Computed values

We ran DFT (PBEsol) on SrNbF6 (strontium niobium fluoride) (space group Fm-3m) ([110] axis strained uniaxially by -3.6%) and found that its mean density of states in a window of roughly ±0.2 eV centred on EF is 1.729 states/eV per atom, its strain energy Es is 2.178 meV per atom and its applied uniaxial stress (σ > 0 for tension) is -0.697 GPa.

When CdAuP (cadmium gold phosphide) (space group P63/mmc) is calculated with hybrid DFT (HSE06), the mean density of states in a window of roughly ±0.2 eV centred on EF is 0.243 states/eV per atom.

When Mg2HfSbO6 (space group R3) is calculated with AM05 (remark: doubtful: the average over energy may be far from the value at the Fermi level itself, and can even change the other way), the mean density of states in a window of roughly ±0.2 eV centred on EF is 0.419 states/eV per atom.

We ran DFT (PBEsol) on Mg2HfPb intermetallic (space group P4/mmm) and found that its mean density of states in a window of roughly ±0.2 eV centred on EF is 0.455 states/eV per atom and its avg. Fermi velocity vF is 5.983 10⁵ m/s.

When VNi5Cu2 (space group I4/mmm) is calculated with OFR2, the mean density of states in a window of roughly ±0.2 eV centred on EF is 0.735 states/eV per atom.

When Sr2Pt4AgSb3 (strontium platinum silver antimonide) (space group P-4m2) is calculated with N12 (remark: doubtful), the mean density of states in a window of roughly ±0.2 eV centred on EF is 0.392 states/eV per atom.

When Ta4AuC2P (space group P-6m2) is calculated with DFT (r2SCAN), the mean density of states in a window of roughly ±0.2 eV centred on EF is 0.373 states/eV per atom.

When ScTiMn2 intermetallic (space group P4/mmm) is calculated with r2SCAN+SOC (remark: doubtful), the mean density of states in a window of roughly ±0.2 eV centred on EF is 1.002 states/eV per atom, the largest atomic spin magnetic moment is 2.562 μB and the magnitude of the largest atomic orbital magnetic moment is 0.010 μB.

When Cr3Si-type Nb3Si ([001] axis strained uniaxially by +2.4%) is calculated with hybrid DFT (HSE06), the mean density of states in a window of roughly ±0.2 eV centred on EF is 0.730 states/eV per atom.

When V6OsCo intermetallic (space group Pm-3) is calculated with rev-vdW-DF2, the mean density of states in a window of roughly ±0.2 eV centred on EF is 0.888 states/eV per atom.

We ran hybrid DFT (HSE06) on Pt2Al3 intermetallic (space group P63/mmc) (3 GPa) and found that its mean density of states in a window of roughly ±0.2 eV centred on EF is 0.341 states/eV per atom.

When TaMo3Pt2Co2 (space group Fmm2) is calculated with DFT (r2SCAN), the mean density of states in a window of roughly ±0.2 eV centred on EF is 0.549 states/eV per atom.

When TaNb2Cr2N5 (tantalum niobium chromium nitride) (space group Imm2) (15 GPa) is calculated with DFT (PBEsol), the mean density of states in a window of roughly ±0.2 eV centred on EF is 0.483 states/eV per atom, the spin polarization around the Fermi energy is 15.31 % and the largest atomic spin magnetic moment is 2.036 μB.

When LuCuAl4Ge2 (space group R-3m) is calculated with hybrid DFT (HSE06), the mean density of states in a window of roughly ±0.2 eV centred on EF is 0.130 states/eV per atom.

We ran optB88-vdW on AgCu3S2 (silver copper sulfide) (space group R-3m) and found that its mean density of states in a window of roughly ±0.2 eV centred on EF is 0.146 states/eV per atom.

When Rh4CuAl5 intermetallic (space group P4/mmm) (-1.2% (001) biaxial strain) is calculated with WC (remark: doubtful), the mean density of states in a window of roughly ±0.2 eV centred on EF is 0.229 states/eV per atom.

When La2Co4GeSb3 (space group P-4m2) is calculated with DFT (PBEsol), the mean density of states in a window of roughly ±0.2 eV centred on EF is 0.702 states/eV per atom, the spin polarization around the Fermi energy is 2.43 %, the arithmetic mean of the Voigt and Reuss shear moduli is 50.62 GPa, the Young's modulus (Voigt–Reuss–Hill average) is 133.5 GPa, the C11 is 198.0 GPa and the C12 is 68.77 GPa.

When RuCo4NiGa2 (space group R-3m) is calculated with DFT (PBEsol), the mean density of states in a window of roughly ±0.2 eV centred on EF is 0.834 states/eV per atom, the spin polarization around the Fermi energy is -44.11 % and the largest atomic spin magnetic moment is 1.308 μB.

Measurements on unstrained Fe3S4 (Fd-3m) find an ordered moment of 3 μB (for Fe, 10 K, neutron powder diffraction). When Fe3S4 (space group C2/m) (on the lattice of Fe3Se4) is calculated with DFT (PBEsol), the mean density of states in a window of roughly ±0.2 eV centred on EF is 0.860 states/eV per atom, the spin polarization around the Fermi energy is -33.68 % and the largest atomic spin magnetic moment is 1.384 μB.

We ran DFT (PBEsol) on RhCuO3 (space group C2/m) (on the lattice of CoCuO3) (remark: doubtful: the average over energy may be far from the value at the Fermi level itself, and can even change the other way) and found that its mean density of states in a window of roughly ±0.2 eV centred on EF is 0.605 states/eV per atom.

We ran WC on AlWTiHf2N5 (space group Imm2) ([010] axis strained uniaxially by -1%) and found that its mean density of states in a window of roughly ±0.2 eV centred on EF is 0.370 states/eV per atom.

We ran DFT (PBEsol) on YFe2N6 (yttrium iron nitride) (space group P6/mmm) (remark: doubtful) and found that its mean density of states in a window of roughly ±0.2 eV centred on EF is 0.284 states/eV per atom.

We ran DFT (PBEsol) on Y3PdAg2 intermetallic (space group P4/mmm) (keeping the Y3PdZn2 lattice) and found that its mean density of states in a window of roughly ±0.2 eV centred on EF is 0.733 states/eV per atom.

When MoAu4Ni3 intermetallic (space group I4/mmm) (6 GPa) is calculated with vdW-DF2, the mean density of states in a window of roughly ±0.2 eV centred on EF is 1.322 states/eV per atom and the largest atomic spin magnetic moment is 0.024 μB.

When MgVCo4Ga2 (space group P4/mmm) is calculated with vdW-DF-cx, the mean density of states in a window of roughly ±0.2 eV centred on EF is 0.797 states/eV per atom, the spin polarization around the Fermi energy is 45.80 % and the largest atomic spin magnetic moment is 0.272 μB.

We ran hybrid DFT (HSE06) on Cu4Al3 intermetallic (space group R3) and found that its mean density of states in a window of roughly ±0.2 eV centred on EF is 0.217 states/eV per atom.

When CaRh5 (space group P6/mmm) is calculated with SCAN, the mean density of states in a window of roughly ±0.2 eV centred on EF is 1.337 states/eV per atom.

When Si2CGe (space group Pmc21) (-1.5% (100) biaxial strain) is calculated with r2SCAN-L, the mean density of states in a window of roughly ±0.2 eV centred on EF is 0.055 states/eV per atom, the strain energy Es is 7.126 meV per atom and the mean in-plane stress (negative in compression) is -5.008 GPa.

We ran vdW-DF-C09 on HgZn4As3 (mercury zinc arsenide) (space group R-3m) and found that its mean density of states in a window of roughly ±0.2 eV centred on EF is 0.269 states/eV per atom.

When ZrTe (space group P-6m2) is calculated with DFT (PBEsol), the mean density of states in a window of roughly ±0.2 eV centred on EF is 0.162 states/eV per atom and the avg. Fermi velocity vF is 2.983 10⁵ m/s.

When Mn2IrCo2PdGa2 (space group P-4m2) (2 GPa) is calculated with optB86b-vdW, the mean density of states in a window of roughly ±0.2 eV centred on EF is 0.364 states/eV per atom, the spin polarization around the Fermi energy is 62.35 % and the largest atomic spin magnetic moment is 3.242 μB.

When SrMoPO2 (space group P4/mmm) is calculated with hybrid DFT (HSE06), the mean density of states in a window of roughly ±0.2 eV centred on EF is 0.197 states/eV per atom.